Computed values

La3Si2N3O4 (space group Immm), F substituting for O (next to 5 La and 1 Si), 25% F by PBE → a-axis length 3.561 Å, b-axis length 3.861 Å, lattice constant c 21.93 Å, average distance from the dopant site to its 6 nearest neighbors 2.700 Å, ΔV/V (per-atom volumes) 4.213 %
(010) monoclinic CdHg2ZnS4 surface (space group Cm), thickness t = 10.3 Å by Stillinger-Weber (force field) → surface formation energy 0.82 J m⁻²
(11-20) trigonal Li3LaPSb surface (space group P3m1), thickness t = 8.9 Å by HSE06 → ionization potential (IP) 4.13 eV
rhombohedral MgZn2O3 (space group R3) by r2SCAN → a-axis length 5.632 Å, lattice constant c 15.52 Å
orthorhombic VNbO4 (space group Pmma) by r2SCAN → DOS within ~0.4 eV of EF 0.331 states/eV per atom, spin polarization P close to the Fermi level 65.30 %, highest spin moment of any atom 1.147 Bohr magnetons
(010) monoclinic ordered Ge0.5Si0.5O2 surface (space group P21/c), thickness t = 6.6 Å by PBE0+D3(BJ) → theoretical minimum direct band gap 5.407 eV
tetragonal NiCu (space group P4/nmm) by WC → density of states at the Fermi energy 1.296 states/eV per atom, avg. Fermi velocity vF 2.256 10⁵ m/s, spin polarization P close to the Fermi level -63.94 %, highest spin moment of any atom 0.376 Bohr magnetons
trigonal WMoSSe3 (space group P3m1), Te_{Se} defect (site 1 of 3), substitution level 1/12 by LDA (remark: doubtful: it includes the strain energy of another functional's geometry) → substitution energy 0.82 eV
(11-20) α-LiAlO2 surface, thickness t = 8.5 Å by HSE06@PBE → CBM depth below vacuum 2.04 eV
In2SeS (space group P3m1) by PBE+D3(BJ) → ΔEf -0.53 eV atom⁻¹
trigonal SnGe2SeTe2 (space group P3m1), As_{Se} defect, substitution level 1/4 by r2SCAN (remark: doubtful: it includes the strain energy of another functional's geometry) → substitution energy 0.74 eV
Fe3Ga, (111) surface slab, ca. 8 Å thick, outermost iron exchanged for manganese by r2SCAN+rVV10 → DOS within ~0.2 eV of EF 0.646 states/eV per atom, spin polarization P close to the Fermi level -47.62 %, highest spin moment of any atom 3.655 Bohr magnetons
In3Ga3PAs5 (space group Pmm2), neutral As vacancy (site 1 of 3), 24-atom cell by PBEsol (remark: doubtful: the moment doesn't fit the electron count, so bands are partly filled on this k-mesh) → total spin magnetic moment of the cell 0.667 Bohr magnetons, highest spin moment of any atom 0.076 Bohr magnetons
Cs3OCl (space group P63/mmc) by SevenNet-l3i5 (machine-learned potential) → mean atomic volume 38.4 A^3/atom [experiment: Cs3OCl (Pnma): volume 34.30 Å³/atom (diffraction)]
monoclinic HfSi2N4 (space group Pm) by PET-OMat-S+D3(BJ) (machine-learned potential) → ΔEf -1.23 eV atom⁻¹
monoclinic TiSn2S6 (space group C2/m) by PBE+D3(BJ) → theoretical minimum direct band gap 0.545 eV
(100) tetragonal ThCo2Si2 surface (space group I4/mmm), thickness t = 4.0 Å by PBEsol → surface formation energy 2.05 J m⁻²
cubic MnFeAuAl (space group F-43m), Cu_{Au} defect, substitution level 1/8 by r2SCAN → DOS within ~0.4 eV of EF 0.507 states/eV per atom, spin polarization P close to the Fermi level 5.84 %, total spin magnetic moment of the cell 40.4 Bohr magnetons, highest spin moment of any atom 3.448 Bohr magnetons
rhombohedral InGaMgO4 (space group R3m), Vac_{Mg}^0 defect, 28-site supercell by PBE → average outward breathing displacement of the defect's nearest neighbours 0.157 Å, max. displacement of host atoms 0.182 Å
rhombohedral SrCaBrCl3 (space group R3m) by rev-vdW-DF2 (remark: doubtful: the cell and its end members may not have kept one structure) → mixing energy relative to SrCaCl4 and SrCaBr4 in the R-3m structure 14.88 meV atom⁻¹
(110) rocksalt TiC surface, thickness t = 12.3 Å by PBE → E_vac − EF 3.91 eV [experiment: work function 3.7 eV ((110) face)]
orthorhombic ordered Ga0.8Al0.2Bi (space group Imm2) by PBEsol → ΔEf 0.07 eV atom⁻¹
Ba2YTaO6 (space group Fm-3m), (110) surface, 6.0 Å film by PBEsol → surface formation energy 1.31 J m⁻²
(001) orthorhombic WMoC surface (space group P21212), thickness t = 12.0 Å by r2SCAN → E_vac − EF 4.32 eV